Computed values

[PBEsol] MgAg2SnS4 (I-4, no. 82) (remark: without LO-TO splitting): maximum zone-center phonon frequency (no LO-TO splitting) = 342 cm⁻¹
[r²SCAN] Ti4ZnInO2 (P-6m2, no. 187), ε_biax = +2.4% in the (10-10) plane, all other strains zero (remark: without LO-TO splitting): maximum zone-center phonon frequency (no LO-TO splitting) = 451 cm⁻¹
[LDA] MgHgS2 (I41/amd, no. 141) (remark: without LO-TO splitting): maximum zone-center phonon frequency (no LO-TO splitting) = 293 cm⁻¹
[PBEsol] Zr2CrN (R-3m, no. 166) (remark: without LO-TO splitting): maximum zone-center phonon frequency (no LO-TO splitting) = 505 cm⁻¹
[PBEsol] BiNbO4 (C2/c, no. 15), ε_biax = +2% in the (001) plane, all other strains zero (remark: without LO-TO splitting): maximum zone-center phonon frequency (no LO-TO splitting) = 732 cm⁻¹ [observed: unstrained BiNbO4 (Pnna): highest zone-centre phonon = 894 cm⁻¹ (powder, Raman scattering at room temperature)]
[HISS] CsMgSbBr6 (P312) (remark: without LO-TO splitting): maximum zone-center phonon frequency (no LO-TO splitting) = 248 cm⁻¹
[r²SCAN] NbPtCu4 (F-43m, no. 216), -1.6% isotropic strain within the (110) plane (remark: without LO-TO splitting): maximum zone-center phonon frequency (no LO-TO splitting) = 394 cm⁻¹
[HSE06+D3(BJ)] W2MoS4Se2 (P-6m2, no. 187) (remark: without LO-TO splitting): maximum zone-center phonon frequency (no LO-TO splitting) = 464 cm⁻¹
[MACE-MPA-0 (machine-learned potential)] MgAlIn2 (I-4m2, no. 119), -3% isotropic strain within the (001) plane (remark: without LO-TO splitting): maximum zone-center phonon frequency (no LO-TO splitting) = 198 cm⁻¹
[PBEsol] 2H-SiC (P63mc), -1.5% biaxial strain in the (11-20) plane (remark: without LO-TO splitting): maximum zone-center phonon frequency (no LO-TO splitting) = 857 cm⁻¹ [observed: unstrained SiC (3C (zinc blende), F-43m): highest zone-centre phonon = 797.5 cm⁻¹ (292 K, FTIR reflectance)]
[AM05] NiAs-type AlAs (P63/mmc, no. 194), ε = +2% along [0001], all other strain components zero (remark: without LO-TO splitting): maximum zone-center phonon frequency (no LO-TO splitting) = 360 cm⁻¹ [observed: unstrained AlAs (zinc blende, F-43m): highest zone-centre phonon = 363 cm⁻¹ (Raman)]
[PBEsol] MgY2Rh (P4/mmm, no. 123) (remark: without LO-TO splitting): maximum zone-center phonon frequency (no LO-TO splitting) = 212 cm⁻¹